Simulation summary

KCuTiS3 (Cmcm, no. 63); hybrid DFT (HSE06); calculated direct gap Eg^dir: 0.59 eV
CaAl2C2 (P-3m1, no. 164); HSEsol; calculated direct gap Eg^dir: 2.80 eV; crystal density: 3.09 g/cc; decomposition energy ΔEd (compound minus competing phases): -95 meV/atom
AgTaO3 (R-3c, no. 167); hybrid DFT (HSE06); calculated direct gap Eg^dir: 3.57 eV; crystal density: 9.20 g/cc; decomposition energy ΔEd (compound minus competing phases): 8 meV/atom; vs experiment: AgTaO3 (perovskite type): density 9.244 g/cm³ (X-ray cell volume)
NaLi2Sr8Cu2Si4Cl5 (R-3m, no. 166); HSEsol; calculated direct gap Eg^dir: 0.35 eV; crystal density: 3.43 g/cc; decomposition energy ΔEd (compound minus competing phases): -17 meV/atom
VMoO5 (Pnma, no. 62); hybrid DFT (HSE06); calculated direct gap Eg^dir: 1.63 eV; vs experiment: VMoO5 (P4/n): optical gap 0.9 eV (direct allowed plot, lower of two edges, photoacoustic spectroscopy)
CaAl2ThO6 (Pmn2_1, no. 31); hybrid DFT (HSE06); calculated direct gap Eg^dir: 6.88 eV
GeSi7 (P63mc); hybrid DFT (HSE06); calculated direct gap Eg^dir: 0.77 eV; calculated electronic band gap Eg with SOC included: 0.74 eV; crystal density: 2.74 g/cc; decomposition energy ΔEd (compound minus competing phases): 18 meV/atom
ordered Ba0.5Ca0.5H2 (P4/nmm, no. 129); HSEsol; calculated direct gap Eg^dir: 2.76 eV; crystal density: 3.28 g/cc; decomposition energy ΔEd (compound minus competing phases): 28 meV/atom
TlSr2Cr2OsO12 (C2/c, no. 15); hybrid DFT (HSE06); calculated direct gap Eg^dir: 0.78 eV
MgBeSe2 (Pna2_1, no. 33); hybrid DFT (HSE06); calculated direct gap Eg^dir: 4.17 eV; calculated electronic band gap Eg with SOC included: 4.04 eV
K2BeSiS4 (P2/c, no. 13); hybrid DFT (HSE06); calculated direct gap Eg^dir: 4.62 eV
CuBS2 (Pna2_1, no. 33); DFT (r2SCAN); calculated direct gap Eg^dir: 2.58 eV; vs experiment: CuBS2 (I-42d): band gap 3.61 eV (powder, UV-Vis diffuse reflectance)
ordered In0.5Ga0.5Te0.5Se0.5 (P-6m2, no. 187); hybrid DFT (HSE06); calculated direct gap Eg^dir: 1.27 eV; calculated electronic band gap Eg with SOC included: 1.13 eV; crystal density: 4.94 g/cc; decomposition energy ΔEd (compound minus competing phases): 29 meV/atom
Ga7RhO11F2 (C2/m, no. 12); hybrid DFT (HSE06); calculated direct gap Eg^dir: 3.26 eV; calculated electronic band gap Eg with SOC included: 3.16 eV
RaCd2As2 (Pnma, no. 62); hybrid DFT (HSE06); calculated direct gap Eg^dir: 0.51 eV
Li3Sb4O12 (P-1, no. 2); hybrid DFT (HSE06); calculated direct gap Eg^dir: 2.03 eV; calculated electronic band gap Eg with SOC included: 1.94 eV
Cs7AsTe2 (P63/mmc); hybrid DFT (HSE06); calculated direct gap Eg^dir: 1.30 eV; calculated electronic band gap Eg with SOC included: 0.73 eV
Sr2Nb2O7 (P21); hybrid DFT (HSE06); calculated direct gap Eg^dir: 4.30 eV; vs experiment: Sr2Nb2O7 (layered perovskite, Cmc21): band gap 3.9 eV
RhTaO4 (Pbcn, no. 60); HSEsol; calculated direct gap Eg^dir: 2.16 eV; calculated electronic band gap Eg with SOC included: 2.15 eV; crystal density: 8.92 g/cc; decomposition energy ΔEd (compound minus competing phases): 44 meV/atom
brannerite-type ZnV2O6 (C2/m, no. 12); hybrid DFT (HSE06); calculated direct gap Eg^dir: 3.85 eV; vs experiment: smallest direct gap 2.6 eV (powder, diffuse reflectance)
SiAs (P63/mmc); hybrid DFT (HSE06); calculated direct gap Eg^dir: 2.42 eV; calculated electronic band gap Eg with SOC included: 1.26 eV; vs experiment: SiAs (C2/m): band gap 1.45 eV (powder, diffuse reflectance)
HgSO4 (Pmn2_1, no. 31); hybrid DFT (HSE06); calculated direct gap Eg^dir: 3.71 eV; calculated electronic band gap Eg with SOC included: 3.18 eV; crystal density: 6.24 g/cc; decomposition energy ΔEd (compound minus competing phases): -45 meV/atom; vs experiment: band gap 4.13 eV (298 K, UV-Vis-NIR transmittance), density 6.47 g/cm³
In2TiO5 (Cmcm, no. 63); hybrid DFT (HSE06); calculated direct gap Eg^dir: 4.52 eV; calculated electronic band gap Eg with SOC included: 4.20 eV; crystal density: 5.60 g/cc; decomposition energy ΔEd (compound minus competing phases): 56 meV/atom; vs experiment: In2TiO5 (Pnma): density 6280 kg/m³, or 6.28 g/cm³
Cs2HgTe (Fm-3m); hybrid DFT (HSE06); calculated direct gap Eg^dir: 2.69 eV